[r²SCAN] calcium magnesium zirconium nitride CaMg2Zr3N6 [Fddd, #70]: G-modulus = 136 GPa, Young's modulus (Y) = 330 GPa
[r2SCAN+rVV10] iridium ditelluride (IrTe2) [P-3m1, #164]: mean atomic volume = 24.4 A^3/atom [experimental value: IrTe2 (C2): volume 23.77 Å³/atom (100 K, diffraction)]
[r²SCAN] Ca2Cu3TaO6 [C2/m], (13-1) surface: specific surface energy = 0.78 J/m2
[r²SCAN] Sr3Sc2Si3O12 [Ia-3d], (110) surface: specific surface energy = 1.61 J/m2